## Ni2PdIn3 (No. 65), (001) in-plane biaxial strain of +3%, no out-of-plane cell relaxation
r2SCAN results
D(E) averaged from about 0.2 eV below to about 0.2 eV above EF: 0.526 states/eV per atom
strain energy per atom: 25.89 meV per atom
avg. in-plane stress (+ = tension): 6.960 GPa

## IrRhCu6 (P-6m2), at 8 GPa
LDA results
D(E) averaged from about 0.2 eV below to about 0.2 eV above EF: 0.874 states/eV per atom

## MnFeGe2 (P21)
LDA results
D(E) averaged from about 0.2 eV below to about 0.2 eV above EF: 0.877 states/eV per atom
spin polarization around the Fermi energy: -46.80 %
largest single-site spin moment (m_max): 1.845 μ_B

## K (elemental potassium) (No. 166)
r2SCAN results
remark: doubtful: the k-mesh, or the interpolation on it, may be too coarse
D(E) averaged from about 0.2 eV below to about 0.2 eV above EF: 0.753 states/eV per atom
average vF: 7.776 10⁵ m/s

## BaO2 (Fm-3m)
rSCAN results
D(E) averaged from about 0.2 eV below to about 0.2 eV above EF: 2.939 states/eV per atom
average vF: 1.190 10⁵ m/s

## CaS3 (calcium trisulfide) (No. 25), external pressure of 0.5 GPa
optB86b-vdW results
remark: doubtful
D(E) averaged from about 0.2 eV below to about 0.2 eV above EF: 0.163 states/eV per atom

## MoRu3 (No. 187), +3% axial strain in the [11-20] direction
revPBE results
D(E) averaged from about 0.2 eV below to about 0.2 eV above EF: 0.979 states/eV per atom
average vF: 4.564 10⁵ m/s

## Al3N2As (No. 156)
PBEsol results
D(E) averaged from about 0.2 eV below to about 0.2 eV above EF: 0.193 states/eV per atom

## face-centered cubic palladium
PBEsol results
D(E) averaged from about 0.2 eV below to about 0.2 eV above EF: 2.138 states/eV per atom
average vF: 2.964 10⁵ m/s
shear modulus (VRH average): 51.34 GPa
isotropic Young's modulus in the Voigt–Reuss–Hill (VRH) scheme: 142.2 GPa
single-crystal elastic constant C11: 244.8 GPa
single-crystal elastic constant C12: 185.9 GPa
experiment: shear modulus 43.6 GPa (fcc), Young's modulus 121 GPa, C11 227 GPa (cubic, single crystal, 298 K, adiabatic), C12 173 GPa (fcc)

## TiAl (titanium monoaluminide) (No. 221), with the lattice vectors of TiCu
PW91 results
D(E) averaged from about 0.2 eV below to about 0.2 eV above EF: 1.035 states/eV per atom
average vF: 2.885 10⁵ m/s

## rock-salt LaS (Fm-3m)
PBEsol results
D(E) averaged from about 0.2 eV below to about 0.2 eV above EF: 0.550 states/eV per atom
average vF: 7.186 10⁵ m/s

## Au3CuSn4 (No. 12), biaxial ε∥ = +1%, (001) plane
PBEsol results
D(E) averaged from about 0.2 eV below to about 0.2 eV above EF: 0.331 states/eV per atom
strain energy per atom: 1.435 meV per atom
avg. in-plane stress (+ = tension): 1.174 GPa

## SrCuHfO4 (No. 107)
PBE results
D(E) averaged from about 0.2 eV below to about 0.2 eV above EF: 0.093 states/eV per atom

## B2 iron monoaluminide, biaxial ε∥ = +2.4%, (001) plane
LDA results
D(E) averaged from about 0.2 eV below to about 0.2 eV above EF: 1.062 states/eV per atom
average vF: 3.119 10⁵ m/s
spin polarization around the Fermi energy: -75.38 %
largest single-site spin moment (m_max): 0.774 μ_B
strain energy per atom: 11.82 meV per atom
avg. in-plane stress (+ = tension): 6.433 GPa
experiment: unstrained FeAl (Pm-3m): ordered moment 0 μB (for Fe)

## Na2HfVO4 (P4/mmm)
LAK results
D(E) averaged from about 0.2 eV below to about 0.2 eV above EF: 0.223 states/eV per atom
spin polarization around the Fermi energy: 70.22 %
largest single-site spin moment (m_max): 2.257 μ_B

## CoCuSi2 (Pmc21), +2% biaxial strain in the (001) plane
PBE results
D(E) averaged from about 0.2 eV below to about 0.2 eV above EF: 0.323 states/eV per atom

## PbSi4CGe4 (No. 44), biaxial ε∥ = +1%, (001) plane
r2SCAN results
remark: doubtful
D(E) averaged from about 0.2 eV below to about 0.2 eV above EF: 0.117 states/eV per atom

## HfNbCN (P3m1), on the lattice of TaNbCN
PBEsol results
D(E) averaged from about 0.2 eV below to about 0.2 eV above EF: 0.620 states/eV per atom
average vF: 3.176 10⁵ m/s

## ordered In0.5Ga0.5N (No. 187)
PBE results
remark: doubtful
D(E) averaged from about 0.2 eV below to about 0.2 eV above EF: 0.012 states/eV per atom

## NiGe (Pnma), on the lattice of NiSi
LDA results
D(E) averaged from about 0.2 eV below to about 0.2 eV above EF: 0.262 states/eV per atom

## perovskite-type LaRh3B, +1.5% axial strain in the [001] direction
PBEsol results
D(E) averaged from about 0.2 eV below to about 0.2 eV above EF: 0.722 states/eV per atom
strain energy per atom: 2.686 meV per atom
σ_uniaxial (tensile > 0): 3.760 GPa

## TiNiAl2 (Fm-3m), at 4.5 GPa
PBE results
D(E) averaged from about 0.2 eV below to about 0.2 eV above EF: 1.032 states/eV per atom
average vF: 2.085 10⁵ m/s

## ordered CGe1.5Si1.5 (No. 8)
PBEsol results
D(E) averaged from about 0.2 eV below to about 0.2 eV above EF: 0.124 states/eV per atom

## Ni6CuAl (No. 123), +5.4% [001]/[110] shear strain
r2SCAN results
D(E) averaged from about 0.2 eV below to about 0.2 eV above EF: 0.824 states/eV per atom
spin polarization around the Fermi energy: -54.33 %
largest single-site spin moment (m_max): 0.570 μ_B

## RhCu (No. 187)
PBEsol results
D(E) averaged from about 0.2 eV below to about 0.2 eV above EF: 1.373 states/eV per atom
average vF: 2.710 10⁵ m/s
spin polarization around the Fermi energy: -9.52 %
largest single-site spin moment (m_max): 0.189 μ_B

## RuAg (No. 65), with the lattice vectors of CoAg
PBE results
D(E) averaged from about 0.2 eV below to about 0.2 eV above EF: 1.373 states/eV per atom
average vF: 3.474 10⁵ m/s

## NbWSe3Te (No. 156), biaxial ε∥ = +0.75%, (0001) plane
optB88-vdW results
D(E) averaged from about 0.2 eV below to about 0.2 eV above EF: 0.633 states/eV per atom

## La2CdGe (No. 38), with the lattice vectors of La2CdPb
PBE results
D(E) averaged from about 0.2 eV below to about 0.2 eV above EF: 1.321 states/eV per atom
average vF: 1.773 10⁵ m/s

## rock-salt gallium monophosphide (No. 225)
PW91 results
D(E) averaged from about 0.2 eV below to about 0.2 eV above EF: 0.564 states/eV per atom
average vF: 8.045 10⁵ m/s
ΔE relative to the WZ phase: 377.5 meV per atom

## MnFe3B4 (No. 6), biaxial ε∥ = +1%, (001) plane
LDA results
D(E) averaged from about 0.2 eV below to about 0.2 eV above EF: 0.653 states/eV per atom
spin polarization around the Fermi energy: -69.57 %
largest single-site spin moment (m_max): 1.550 μ_B

## SnPb3Ge4 (No. 25)
PBEsol results
D(E) averaged from about 0.2 eV below to about 0.2 eV above EF: 0.138 states/eV per atom

## CdIn2GeO6 (No. 187)
PBE results
D(E) averaged from about 0.2 eV below to about 0.2 eV above EF: 0.077 states/eV per atom